First-principles data

SrHg [Pm-3m] by PBE -> volume 32 Å3/atom [observed: volume = 30.93 Å³/atom (diffraction)]
Cu2ZnO4 [I41/amd] by MACE-MPA-0 (machine-learned potential) -> minimum optical phonon frequency ω_min at the Γ point (imaginary modes negative) 82.21 cm⁻¹
Sc2Zr2Al3 [P6/mmm] by PBE -> near-Fermi-level density of states (DOS, window half-width ≈ 0.2 eV) 0.802 states/eV per atom
copper monotelluride [F-43m] by PBE -> calculated band gap 0.0 eV
tungsten carbide [R3m], -1.2% (0001) biaxial strain by LDA -> near-Fermi-level density of states (DOS, window half-width ≈ 0.2 eV) 0.392 states/eV per atom, mean Fermi speed 4.668 10⁵ m/s, E(ε) − E(0) 6.240 meV/atom, direction-averaged in-plane stress σ_ip (positive for tension) -9.028 GPa
ordered Al0.5Ga0.5P [P3m1], +2% (0001) biaxial strain by PBE -> electron effective mass m* 0.14 m₀
CoCdB2 [Amm2] by PBEsol -> near-Fermi-level density of states (DOS, window half-width ≈ 0.2 eV) 0.546 states/eV per atom, mean Fermi speed 2.968 10⁵ m/s
ZrFe4Al8 [I4/mmm], spin-unpolarized by PBEsol -> calculated band gap 0.0 eV